First-principles data

| compound | space group | case | method | result | measured |
|---|---|---|---|---|---|
| Ag₃CuIn₈ | C222, orthorhombic | uniaxial strain ε = -2.4% along [100] | r²SCAN | cell parameter a 5.451 Å; b-axis length 9.549 Å; lattice parameter c 9.942 Å; mass density 8.380 g/cm³; avg. NN distance r_NN 2.846 Å; shortest Cu nearest-neighbour distance 2.725 Å | - |
| In₂ScAlN₄ | Pm, monoclinic | - | GGA-PBEsol | cell parameter a 5.858 Å; b-axis length 3.384 Å; lattice parameter c 5.932 Å; mass density 5.369 g/cm³; avg. NN distance r_NN 2.001 Å; β angle of the conventional unit cell 109.9 deg | - |
| Al₂NP | R3m, rhombohedral | ε_biax = +0.75% in the (0001) plane | GGA-PBE | cell parameter a 3.507 Å; lattice parameter c 17.42 Å; mass density 2.656 g/cm³; avg. NN distance r_NN 2.045 Å; shortest N nearest-neighbour distance 1.910 Å; distance from N to its farthest first-shell neighbor 2.091 Å | - |
| SrGaSi₂ | P4/mmm, tetragonal | at 0.5 gigapascals | r²SCAN | cell parameter a 4.404 Å; mass density 4.249 g/cm³; avg. NN distance r_NN 3.078 Å; average distance from the Ga site to its 12 nearest neighbors 3.090 Å | - |
| Sr₂HfTiO₆ | P4/mmm, tetragonal | - | GGA-PBEsol | cell parameter a 5.640 Å; lattice parameter c 4.019 Å; mass density 6.463 g/cm³; avg. NN distance r_NN 2.137 Å; shortest Hf nearest-neighbour distance 2.009 Å; distance from Hf to its farthest first-shell neighbor 2.047 Å | - |
| Fe₂Pt₂Ni₃ | I4/mmm, tetragonal | - | GGA-PBE | cell parameter a 2.668 Å; lattice parameter c 25.04 Å; mass density 12.63 g/cm³; avg. NN distance r_NN 2.562 Å | - |
| molybdenum phosphide | P-6m2, hexagonal | ε_biax = -0.75% in the (0001) plane | GGA-PBE | cell parameter a 3.218 Å; lattice parameter c 3.208 Å; mass density 7.327 g/cm³; avg. NN distance r_NN 2.454 Å; shortest Mo nearest-neighbour distance 2.454 Å; distance from Mo to its farthest first-shell neighbor 2.454 Å | unstrained MoP (WC-type hexagonal, P-6m2): a = 3.226 Å (single crystal, 300 K, single-crystal X-ray diffraction); unstrained MoP (hexagonal, P-6m2): density = 7.34 g/cm³ (298 K) |
| La6CoHg22 | Fm-3m | - | GGA-PBE | cell parameter a 14.62 Å | - |
| BaCo₃Pb₆ | Cmcm, orthorhombic | - | GGA-PBE | cell parameter a 8.350 Å; b-axis length 26.81 Å; lattice parameter c 4.419 Å | - |
| NbMoO₅ | Amm2, orthorhombic | ε_biax = -2.4% in the (001) plane | GGA-PBEsol | cell parameter a 3.704 Å; b-axis length 3.739 Å; lattice parameter c 13.18 Å; mass density 4.891 g/cm³; avg. NN distance r_NN 1.865 Å; shortest Nb nearest-neighbour distance 1.797 Å | - |
| Na₃Cr₂FeO₆ | C2/m, monoclinic | - | PBE+U | cell parameter a 13.91 Å; b-axis length 3.047 Å; lattice parameter c 6.434 Å; β angle of the conventional unit cell 107.9 deg | - |
| CdZn₂O₃ | Cm, monoclinic | - | GGA-PBEsol | cell parameter a 12.36 Å; b-axis length 3.320 Å; lattice parameter c 7.975 Å; mass density 6.131 g/cm³; avg. NN distance r_NN 1.998 Å; β angle of the conventional unit cell 105.5 deg | - |
| YSc₂N₃ | I4/mmm, tetragonal | ε_biax = -0.75% in the (110) plane | GGA-PBEsol | cell parameter a 3.265 Å; lattice parameter c 13.68 Å; mass density 5.030 g/cm³; avg. NN distance r_NN 2.197 Å; shortest N nearest-neighbour distance 2.147 Å; distance from N to its farthest first-shell neighbor 2.357 Å | - |
| Eu₂CoMoO₆ | Immm, orthorhombic | - | PBE+U | cell parameter a 5.595 Å; b-axis length 5.599 Å; lattice parameter c 8.103 Å | - |
| ordered Sn₀.₂₅Ge₀.₇₅ | P6₃mc, hexagonal | ε_biax = +1% in the (0001) plane | GGA-PBEsol | cell parameter a 4.208 Å; lattice parameter c 13.62 Å; mass density 5.351 g/cm³; avg. NN distance r_NN 2.527 Å; shortest Sn nearest-neighbour distance 2.607 Å; distance from Sn to its farthest first-shell neighbor 2.643 Å | - |
| SnGe4STe4 | R3m | +0.5% uniaxial strain along [11-20] | rev-vdW-DF2 | cell parameter a 4.193 Å; lattice parameter c 53.37 Å; mass density 5.816 g/cm³; avg. NN distance r_NN 2.823 Å; shortest Te nearest-neighbour distance 2.840 Å; distance from Te to its farthest first-shell neighbor 3.220 Å | - |
| ordered NiGe₀.₅Si₀.₅ | P2₁/m, monoclinic | ε_biax = -2% in the (001) plane | GGA-PBEsol | cell parameter a 5.134 Å; b-axis length 3.305 Å; lattice parameter c 11.53 Å; mass density 7.404 g/cm³; avg. NN distance r_NN 2.280 Å; shortest Ni nearest-neighbour distance 2.253 Å | - |
| AlTaO4 | C2/m | - | r²SCAN | cell parameter a 12.14 Å; b-axis length 3.781 Å; lattice parameter c 6.463 Å; mass density 6.390 g/cm³; avg. NN distance r_NN 1.864 Å; β angle of the conventional unit cell 107.7 deg | a = 12.135, b = 3.776, c = 6.449 Å (database entry for the structure in Z. Anorg. Allg. Chem. 596, on the paper's own axes); AlTaO4 (alumotantite, Pbcn): density = 7.47 g/cm³ |
| TiNbCuAl₅ | P4/mmm, tetragonal | ε_biax = +2% in the (001) plane | r²SCAN | cell parameter a 3.874 Å; lattice parameter c 8.460 Å; mass density 4.438 g/cm³; avg. NN distance r_NN 2.739 Å; shortest Nb nearest-neighbour distance 2.739 Å; distance from Nb to its farthest first-shell neighbor 2.920 Å | - |
| AuCuSn₂ | Pnnm, orthorhombic | - | GGA-PBE | cell parameter a 5.325 Å; b-axis length 7.403 Å; lattice parameter c 4.384 Å; mass density 9.568 g/cm³; avg. NN distance r_NN 2.719 Å | - |
| Cd₂AsI | R-3m, rhombohedral | ε_biax = +2% in the (10-10) plane | GGA-PBEsol | cell parameter a 4.107 Å; lattice parameter c 21.43 Å; mass density 6.666 g/cm³; avg. NN distance r_NN 2.850 Å; shortest I nearest-neighbour distance 3.161 Å; distance from I to its farthest first-shell neighbor 3.296 Å | - |
| ZnGaAlO₄ | Imma, orthorhombic | ε_biax = +3% in the (100) plane | r²SCAN | cell parameter a 5.658 Å; b-axis length 6.021 Å; lattice parameter c 8.479 Å; mass density 5.199 g/cm³; avg. NN distance r_NN 1.957 Å; shortest O nearest-neighbour distance 1.930 Å | - |
| ScInO₃ | R3c, rhombohedral | - | GGA-PBE | cell parameter a 5.459 Å; lattice parameter c 14.62 Å; mass density 5.488 g/cm³; avg. NN distance r_NN 2.091 Å; shortest Sc nearest-neighbour distance 2.076 Å; distance from Sc to its farthest first-shell neighbor 2.220 Å | - |
| TmMn2Si | P63/mmc | - | GGA-PBE | cell parameter a 5.216 Å; lattice parameter c 15.69 Å | - |